Crystal, Space group, System, Method, Remark, Result, expt.
CaCdZn₆S₈, P4̄2m, -, rSCAN, -, calculated VBM–CBM gap 2.4 eV, -
SrZnOTe, Cmcm, -, PBEsol, -, wavenumber of the lowest-lying optical phonon at the Brillouin zone centre (negative if imaginary) -217.2 cm-1, -
LiMg₂Ge, Fm3̄m, -, r2SCAN, -, V/N 19 Å^3/atom, -
MnBr2, C2/m, +1.5% shear strain between [010] and [001], rev-vdW-DF2, -, largest local magnetic moment (spin contribution) 4.369 μ_B; strain energy 0.109 meV/atom; shear stress 0.090 GPa, "unstrained MnBr2 (trigonal, P-3m1): ordered moment 5 μB (for Mn, 1.35 K)"
V₄Ni₄PbSi₃, P4̄3m, -, r2SCAN, doubtful, net spin moment 0.3 μB/atom, -
ZnH₂O₂, -, isolated sheet, MS2, -, valence band maximum below the vacuum level 3.9 eV, -
La2ScTiO6, P4/mmm, -, PBEsol, -, ρ 6.197 g/cc; mean NN distance 2.132 Å; lattice parameter along the a axis 3.969 Å; lattice parameter c 7.938 Å; average Ti-site bond length (6 nearest neighbors) 1.966 Å, -
Ag5PS4Cl2, Amm2, -1.6% biaxial strain in the (010) plane, PBE, -, longest Cl–X distance (X = first-shell neighbor) 2.646 Å; perpendicular strain ε⊥ along the (010) normal 1.449 %, -
Ru₂GeSi, P2₁, -, PET-OMat-S (machine-learned potential), -, wavenumber of the lowest-lying optical phonon at the Brillouin zone centre (negative if imaginary) 122.8 cm-1, -
SnPtS₄, -, "isolated sheet, biaxial strain ε∥ = +2%", PW91, -, calculated VBM–CBM gap 1.3 eV, -
BaSi₆, Cmcm, -, PBE, -, V/N 20 Å^3/atom, "volume 19.84 Å³/atom (293 K, diffraction)"
RhAgCuIn, Pmmm, -, LAK, -, DOS within ~0.2 eV of EF 0.217 states/eV per atom; Fermi velocity averaged over the Fermi surface 7.347 10⁵ m/s, -